Computed values

Within r²SCAN, the holmium rhodium silicide HoRh<sub>2</sub>Si<sub>2</sub> (I4/mmm) is found to have a crystal density of 8.82 g/cc, an energy relative to competing phases of -102 meV per atom and an electronic density of states at the Fermi level N(E<sub>F</sub>) of 0.43 per eV per atom.

the Li-Sn compound Li<sub>2</sub>Sn<sub>3</sub> (P4/mmm) was studied in r2SCAN, from the optical spectrum, where its intraband plasma frequency equals 8.23 eV.

Within r2SCAN+rVV10, magnesium indium telluride (I-42m) is found to have a magnetic moment of 0.00 μB per atom.

Within linear response in PBEsol, the scandium rhodium hydride ScRh<sub>3</sub>H<sub>2</sub> (R3m) is found to have an electron-phonon coupling parameter λ<sub>el</sub>-ph of 0.33.

orthorhombic silicon(IV) selenide (Ibam) was studied in r2SCAN+D4, where its volume per atom equals 28.4 Å³/atom. In the lab, it shows a volume of 28.25 Å³/atom (diffraction).

Within r2SCAN+rVV10, Cu2CrSnS4 (I-42m) is found to have a max. atomic moment of 3.24 μB, a net magnetization of 0.00 T and an energy change from FM to the most stable non-FM ordering of -14 meV per magnetic atom.

Within r²SCAN, the strontium palladium hydride SrPd<sub>2</sub>H<sub>3</sub> (Immm) is found to have a magnetic moment of 0.00 μB per atom.

SiClF<sub>2</sub> (P-1) was studied in r2SCAN+rVV10, where its crystal density equals 2.22 g/cc and its crystal binding energy relative to isolated atoms equals 4.53 eV per atom.

the potassium copper telluride KCu<sub>3</sub>Te<sub>3</sub> (Pm-3n) was studied in r²SCAN, where its magnetic moment equals 0.00 μB per atom.

Rb3BrF2 (Immm) was studied in r²SCAN, where its ΔE<sub>f</sub> equals -2.56 eV per atom.

Within r²SCAN, the Lu-Y-Pt-Ag compound LuYPtAg (F-43m) is found to have a spectral bandwidth of optical hyperbolicity of 0.00 eV, a CIELAB chroma C*<sub>ab</sub> of 27, a L* value of 69, a redness (a*) of 19, a colour coordinate b* of 19 and a plasma energy (minimum over polarisation directions) of 5.46 eV.

KCu8Se2 (Cmmm) was studied in PBEsol, where its magnetic moment equals 0.00 μB per atom.

Within r2SCAN+rVV10, NaB3O5 (Pnma) is found to have a volume per atom of 11.8 Å³/atom. In experiments on NaB3O5 (P21/c), the volume is 11.12 Å³/atom (diffraction).

CsLiCl2 (P4/nmm) was studied in r²SCAN, where its electronic contribution to the dielectric constant from r2SCAN equals 2.54.

yavapaiite-type BaSn(PO<sub>4</sub>)<sub>2</sub> was studied in HSE06, where its calculated energy gap equals 6.02 eV. Measurements on it find an optical gap of 3.65 eV (UV absorption edge, UV-Vis absorption).

HfZrSeS<sub>5</sub> (Pm) was studied in r2SCAN+rVV10, where its minimum energy separation to the next conduction band for states near the CBM equals 0.55 eV, its minimum VB1–VB2 splitting over states near the VBM equals 0.37 eV and its mean in-plane effective mass of electrons m<sub>e</sub>* equals 0.18 m_e.